B20 RuGe (P2₁3), +1.5% (111) biaxial strain; r2SCAN meta-GGA (remark: doubtful: the gap is so narrow that the bands may be crossed or inverted); theoretical direct band gap 0.244 eV [observed: unstrained RuGe (B20 cubic, P213): band gap 0.15 eV (ceramic, electrical resistivity)]
rhombohedral ZnGaInO₄ (R3m), -0.75% uniaxial strain parallel to [11̄00]; HSE06 hybrid DFT; theoretical direct band gap 2.987 eV [observed: unstrained ZnGaInO4 (R-3m): band gap 3.5 eV (single crystal)]
Ge6SiC (R3m), -1% uniaxial strain along [0001]; MACE-MPA-0 (machine-learned potential); volume 20.1 Å3/atom
orthorhombic Al₂InPAs₂ (Imm2), P = 0.5 GPa; HSE06 hybrid DFT; theoretical direct band gap 2.399 eV